DFT results

DFT-PBE gives wurtzite CdO (remark: without LO-TO splitting) an ω_max(Γ) of 422 1/cm. As measured, CdO (rocksalt, Fm-3m) has a highest zone-centre phonon of 262 cm⁻¹ (infrared measurements).

PET-OMAD-S (machine-learned potential) predicts that HfSnTe4 in Imma, No. 74 (remark: without LO-TO splitting) has an ω_max(Γ) of 169 1/cm.

DFT-PBEsol predicts that w-BN in P6_3mc, No. 186 (-1% biaxial strain parallel to (11-20)) (remark: without LO-TO splitting) has an ω_max(Γ) of 1131 1/cm. Experiment gives unstrained BN (hexagonal, AA' stacking, P63/mmc) a highest zone-centre phonon of 1366 cm⁻¹ (Raman spectroscopy).

PET-MAD-S 1.6 (machine-learned potential) predicts that CsLi3O2 in P-3m1 (remark: without LO-TO splitting) has an ω_max(Γ) of 866 1/cm.